Computed values

Task: estimate the AM05 result for tetragonal tungsten disilicide (I4/mmm) ((100)-plane biaxial strain: -1.5%).
Answer: minimum optical phonon frequency ω_min at the Γ point (imaginary modes negative) 276.4 1/cm

Q: What does r2SCAN+rVV10 give for In2Sc2YN5 (Cmcm) (remark: doubtful: it includes the strain energy of another functional's geometry)?
A: The energy difference ΔE with respect to the I4mm ordered configuration is 3.044 meV/atom.

Task: estimate the rev-vdW-DF2 result for ZnGeS2 (P4mm) (cell parameters taken from ZnSnS2) (remark: doubtful).
Answer: near-Fermi-level density of states (DOS, window half-width ≈ 0.2 eV) 0.159 states/eV per atom

Q: What does HSE03 give for a two-dimensional (2D) nanosheet of BiSbTe3?
A: The CBM depth below vacuum is 4.5 eV.

Task: estimate the PET-MAD-S 1.6 (machine-learned potential) result for ordered Cd0.5Zn0.5Te (P-4m2) ([001] axis strained uniaxially by +1.6%).
Answer: volume per atom 32 A^3/atom

Q: What does PBEsol give for InYB2N4 (P2/m) (remark: doubtful)?
A: The effective mass of electrons is 0.43 m_e.

Task: estimate the PBE+D3(BJ) result for In3TeSeS (Cm) (at 1.5 gigapascals).
Answer: calculated direct band gap 0.332 eV

Q: What does Stillinger-Weber (force field) give for ordered ZnS0.5Se0.5 (P3m1) (-3.6% biaxial strain parallel to (0001), zero out-of-plane strain)?
A: The total energy per atom referenced to zero strain is 39.10 meV/atom and the mean biaxial stress (tension positive) is -9.817 GPa.

Q: What does PBEsol give for pseudocubic cadmium indium selenide?
A: The volume per atom is 28 A^3/atom.

Q: What does PBE give for ordered Sr0.5Ca0.5ZrO3 (Cmmm)?
A: The ΔHf is -3.3 eV/atom.

Q: What does PBE give for HfWTi3C5 (R3m) (-1.5% biaxial strain in the (0001) plane)?
A: The volume per atom is 10 A^3/atom.

Task: estimate the PBE result for AlPtNb6 (Pm-3) (cell parameters taken from Mo6PtAl).
Answer: mean nearest-neighbor separation 2.563 Å and ⟨d⟩ from the Nb site to its 14 NNs 2.900 Å

Task: estimate the LDA result for GaAl3P4 (Cc).
Answer: direction-averaged hole mass mh (harmonic mean) 0.293 m_e

Q: What does MACE-MPA-0 (machine-learned potential) give for ordered Ge0.5Si1.5C3 (Cm) (remark: doubtful: this method may have relaxed the cell to another structure than the given one; without LO-TO splitting)?
A: The ω_max(Γ) is 874 1/cm.

Q: What does r2SCAN+D3(BJ) give for Janus SnSSe (P3m1)?
A: The calculated direct band gap is 1.799 eV.

Task: estimate the PBEsol result for WTi3 (R-3m).
Answer: volume per atom 16 A^3/atom

In the lab, S (orthorhombic S8, Fddd) shows a highest zone-centre phonon of 470 cm⁻¹ (powder, Raman).
Q: What does PBE+D4 give for sulfur (P3_121) (remark: without LO-TO splitting)?
A: The ω_max(Γ) is 458 1/cm.

Task: estimate the LDA result for ordered W0.5Mo0.5N (Cm).
Answer: volume per atom 10 A^3/atom

Task: estimate the optB88-vdW result for ordered KCl0.5Br0.5 (C2/m) (under +2.25% shear between [100] and [010]).
Answer: calculated direct band gap 4.620 eV

Task: estimate the SevenNet-l3i5 (machine-learned potential) result for CaNa4CS (P-6m2).
Answer: compression modulus 33 GPa

When unstrained ZnO (wurtzite, P63mc) is measured, the band gap is 3.37 eV.
Q: What does PBEsol give for wurtzite ZnO (P63mc) (+1% uniaxial strain along [11-20], other dimensions held)?
A: The calculated direct band gap is 0.661 eV.

Task: estimate the PET-OMAD-S (machine-learned potential) result for BaPbZr2O6 (P4/mmm) (-0.8% uniaxial strain along [001]).
Answer: total energy per atom referenced to zero strain 0.822 meV/atom and uniaxial stress (tension positive) -2.292 GPa

Task: estimate the PBEsol result for KFeO2 (Fd-3m) (remark: not the ground state).
Answer: total magnetic moment per atom 0.7 Bohr magnetons per atom

Task: estimate the PET-OMat-S (machine-learned potential) result for ordered Sn0.5GeSi1.5N4 (Pm).
Answer: G_VRH 80.35 GPa and VRH Young's modulus 204.6 GPa

Q: What does PBEsol give for ordered Ba0.5Sr0.5Cl2 (P4/mmm)?
A: The ε(0) is 8.

When Na3SbS4 (I-43m) is measured, a = 7.191 Å (cubic).
Q: What does PBEsol give for beta-sodium thioantimonate?
A: The mass per unit volume is 2.958 g cm⁻³, the mean nearest-neighbor separation is 2.566 Å, the lattice parameter along the a axis is 7.101 Å and the ⟨d⟩ from the Sb site to its 4 NNs is 2.357 Å.

Experiment gives Si0.5Ge0.5 (alloy, amorphous) an optical gap of 1.45 eV (film, hydrogenated a-Si,Ge:H, about 50 at.% Ge, glow discharge, Tauc plot).
Q: What does HSEsol give for SiGe (R3m)?
A: The calculated band gap is 0.9 eV.

Q: What does rVV10 give for Al4In2N3Sb3 (P3m1)?
A: The near-Fermi-level density of states (DOS, window half-width ≈ 0.4 eV) is 0.277 states/eV per atom.

Task: estimate the PET-OMat-S (machine-learned potential) result for HfTiO4 (Cm) (-2% uniaxial strain along [010]).
Answer: total energy per atom referenced to zero strain 3.323 meV/atom and uniaxial stress (tension positive) -3.900 GPa

Task: estimate the vdW-DF-C09 result for VTaS5 (I4mm) (at 4 gigapascals) (remark: doubtful: it relaxed to a cell whose proportions differ from the given one's by over 8%).
Answer: volume per atom 28 A^3/atom

Task: estimate the optB86b-vdW result for Pd6FeMn (P4/mmm).
Answer: ΔHf -0.1 eV/atom

Task: estimate the PBEsol result for Cd6SSe2Te3 (Cm) ((001)-plane biaxial strain: -1.5%).
Answer: calculated direct band gap 0.149 eV